## CaMg2Sb2 (P-3m1), -1% uniaxial strain along [11-20]
TASK results
computed lowest direct band-gap energy E_dir: 3.104 eV

## LaYSc2O6 (R32)
MACE-MPA-0 (machine-learned potential) results
lowest zone-center optical phonon frequency (negative if imaginary): -148.3 cm^-1

## TaSiC2 (P6_3mc)
SevenNet-l3i5 (machine-learned potential) results
volume per atom: 12.4 Å³ per atom

## Sr4As2O (I4/mmm)
PBEsol results
lowest zone-center optical phonon frequency (negative if imaginary): 20.70 cm^-1

## HfTiN (Cmmm), +3% biaxial strain in the (001) plane
PBEsol results
a-axis lattice constant: 7.159 Å
lattice constant b: 7.713 Å
c-axis lattice parameter: 3.079 Å
D_calc: 9.390 g/cm³
mean nearest-neighbour distance: 2.144 Å
shortest bond length from Hf to its first coordination sphere: 2.216 Å

## Zn2GaAl3O8 (Cm)
SevenNet-0 (machine-learned potential) results
volume per atom: 10.3 Å³ per atom

## In3Te4 (R-3m), +1.6% biaxial strain in the (0001) plane
LDA results
volume per atom: 29.9 Å³ per atom

## cinnabar (HgS) (P3221)
r²SCAN results
electron effective mass: 0.54 m₀
observed: HgS (sphalerite, F-43m): electron mass 0.045 m_e

## CuAu-ordered InGaSb2 (P-4m2)
PBEsol results
volume per atom: 31.5 Å³ per atom

## In4AlP5 (Imm2), -2.4% biaxial strain in the (100) plane, other dimensions held
PBE results
hole effective mass mh* harmonically averaged over directions: 0.195 m₀
E_strain: 15.20 meV per atom
mean in-plane stress (negative in compression): -4.095 GPa

## Mo3Ir (Pm-3n), -1.5% biaxial strain in the (110) plane
PBEsol results
volume per atom: 14.9 Å³ per atom

## Li2Au3F6 (C2/m)
PBEsol results
remark: doubtful: it includes the strain energy of another functional's geometry
formation enthalpy: -1.21 eV atom⁻¹

## Sr2Cu3O4Cl2 (I4/mmm)
PBEsol results
formation enthalpy: -1.58 eV atom⁻¹

## Mg4ZnS2Te3 (Cm), on the lattice of Cd4ZnS2Te3
PBE results
computed lowest direct band-gap energy E_dir: 1.132 eV

## HfZr6TiN8 (P2/m)
PBEsol results
volume per atom: 11.5 Å³ per atom

## BaPbZr2O6 (Pmm2)
mBJ results
remark: doubtful
electron effective mass: 0.80 m₀

## Hg2SeTe (P3m1)
HSE06 results
computed energy band gap: 0.00 eV

## NbSnS2Se2 (P3m1)
PBE+D3(BJ) results
formation enthalpy: -0.66 eV atom⁻¹

## Ba2TiSnO6 (Amm2)
PBEsol results
a-axis lattice constant: 8.055 Å
lattice constant b: 5.774 Å
c-axis lattice parameter: 5.795 Å
D_calc: 6.620 g/cm³
mean nearest-neighbour distance: 2.125 Å

## W3MoS8 (Imm2), -2% biaxial strain in the (010) plane
PBE+D3(BJ) results
hole effective mass mh* harmonically averaged over directions: 0.751 m₀
E_strain: 13.35 meV per atom
mean in-plane stress (negative in compression): -6.378 GPa

## Li3As (P63/mmc)
WC results
modulus of rigidity (Hill average): 33.48 GPa
polycrystalline Young's modulus (Hill): 77.63 GPa
c11: 98.16 GPa
c12: 19.74 GPa
c13: 3.89 GPa

## AuTeI (P21/c)
SevenNet-0+D3(BJ) (machine-learned potential) results
remark: doubtful: it relaxed to a cell whose proportions differ from the given one's by over 8%
volume per atom: 30.2 Å³ per atom
observed: volume 32.36 Å³/atom (diffraction)

## Au5AgSn6 (P-3m1)
PBEsol results
D_calc: 11.10 g/cm³
mean nearest-neighbour distance: 2.805 Å
a-axis lattice constant: 4.334 Å
c-axis lattice parameter: 16.60 Å
⟨dNN⟩ (Ag site, 8-fold coordination): 2.852 Å

## Ga7BN8 (Pm)
PBEsol results
lowest zone-center optical phonon frequency (negative if imaginary): 140.8 cm^-1
orientationally averaged electronic relative permittivity εr,∞: 5.870
polarization-averaged long-wavelength refractive index: 2.423